Computed values

Compound & Symmetry & Case & Theory & Remark & Result & experiment \\
\hline
AlSc3O6 & R3 & - & GGA-PBEsol & - & cell volume per atom 11 Å3/atom & - \\
NiPdRu6Si4 & Pm & -0.75% isotropic strain within the (001) plane & GGA-PBE & - & cell volume per atom 13 Å3/atom & - \\
Mg8S7Se & P3m1 & +1% axial strain in the [0001] direction & r²SCAN & - & directional harmonic mean hole mass ⟨1/m_h*⟩⁻¹ 0.742 m0 & - \\
NiPtFeMn & Pmmm & - & GGA-PBEsol & - & D(E) averaged from about 0.4 eV below to about 0.4 eV above E_F 0.914 states/eV per atom; largest atomic spin magnetic moment 3.096 μB & - \\
AlScP2 & P3m1 & at 1 GPa & GGA-PBE & - & computed energy band gap 1.6 eV & - \\
B20 NiSi & - & - & GGA-PBEsol & - & cell volume per atom 11 Å3/atom & NiSi (Pnma): volume 12.10 Å³/atom (diffraction) \\
Nb2TaK3O9 & Amm2 & - & r²SCAN & - & cell length a 3.978 angstrom; cell parameter along the b axis 17.07 angstrom; unit-cell edge length c 5.705 angstrom; ρ_calc 5.383 g cm⁻³; average nearest-neighbor distance 2.089 angstrom; shortest K–neighbor distance in the first coordination shell 2.753 angstrom & - \\
Ca3Ru2O7 & I4/mmm & - & SevenNet-0 (machine-learned potential) & - & elastic stiffness constant C44 41.12 GPa; ν_H 0.383; polycrystalline P-wave velocity 6.542 km/s; transverse acoustic velocity v_T in polycrystalline form 2.848 km/s; Debye temperature from elastic constants 410.9 K & Ca3Ru2O7 (Cmc21): Debye temperature 437 K (calorimetric, from the low-temperature T^3 heat capacity coefficient) \\
TiWCN & P2/m & - & PET-OMat-S (machine-learned potential) & - & bulk modulus K 289 GPa & - \\
Si2CGe & I-42d & +1.5% isotropic strain within the (100) plane & r²SCAN & - & computed energy band gap 0.8 eV & - \\
HfSnSiO6 & P2 & - & DFT-LDA & - & cell length a 5.559 angstrom; cell parameter along the b axis 6.280 angstrom; unit-cell edge length c 5.665 angstrom; ρ_calc 3.962 g cm⁻³; average nearest-neighbor distance 1.750 angstrom; cell angle beta (conventional cell) 116.8 ° & - \\
BeGa & P-6m2 & at 8 GPa & PBE+D3(BJ) & - & D(E) averaged from about 0.2 eV below to about 0.2 eV above E_F 0.325 states/eV per atom & - \\
cubic AlF3 & - & -1% isotropic strain within the (001) plane & r²SCAN & - & strain energy 3.236 meV per atom; mean in-plane stress σ_∥ (positive = tensile) -3.868 GPa & - \\
Mo3P & I-42m & +1% isotropic strain within the (001) plane & PET-OMAD-S (machine-learned potential) & - & cell volume per atom 14 Å3/atom & unstrained Mo3P (I-42m): volume 14.46 Å³/atom (173 K, diffraction) \\
In3Al2As4Bi & R3m & - & PBE+D3 & - & D(E) averaged from about 0.2 eV below to about 0.2 eV above E_F 0.095 states/eV per atom & - \\
Bi4NO4Br & C2/m & - & TPSS & - & computed direct band gap 0.566 eV & - \\
Sn3SSe5 & P3m1 & +2% biaxial strain in the (0001) plane & PBE+D3(BJ) & - & out-of-plane strain normal to (0001) -2.425 % & - \\
CuBa2TeSe6 & I4/m & at 1.5 GPa & PET-OMat-S (machine-learned potential) & - & cell volume per atom 28 Å3/atom & - \\
BiSbSe3 & - & free-standing 2D crystal, ε_biax = +1.2% in plane & GGA-PBE & - & strain energy 1.922 meV per atom; average in-plane stress (tensile positive) 0.965 N/m & - \\
zinc-blende InP & F-43m & +1.5% biaxial strain in the (001) plane & PBEsol0 & - & computed energy band gap 1.7 eV & unstrained InP (cubic (-43m), F-43m): band gap 1.35 eV \\
InAlBi2 & R-3m & on the lattice of InAlSb2 & GGA-PBEsol & - & D(E) averaged from about 0.2 eV below to about 0.2 eV above E_F 0.517 states/eV per atom; mean magnitude of the group velocity on the Fermi surface 9.302 10⁵ m/s & - \\
HgCdSTe & R3m & at 1.5 GPa & Stillinger-Weber (force field) & without LO-TO splitting & ω_max(Γ) 338 cm-1 & - \\
CdI2-type SnSe2 & - & - & GW (G0W0@LDA) & - & computed direct band gap 1.233 eV & smallest direct gap 1.62 eV (CdI2 type, single crystal, 300 K, forbidden direct transitions, optical absorption edge) \\
CoSi2 & I4/mmm & - & DFT-LDA & - & D(E_F) 0.286 states/eV per atom; mean magnitude of the group velocity on the Fermi surface 6.872 10⁵ m/s; Voigt–Reuss–Hill shear modulus 84.90 GPa; VRH Young's modulus 223.0 GPa; energy difference ΔE with respect to the fluorite structure 366.6 meV per atom; ν_H 0.313 & CoSi2 (Fm-3m): Young's modulus 160 GPa \\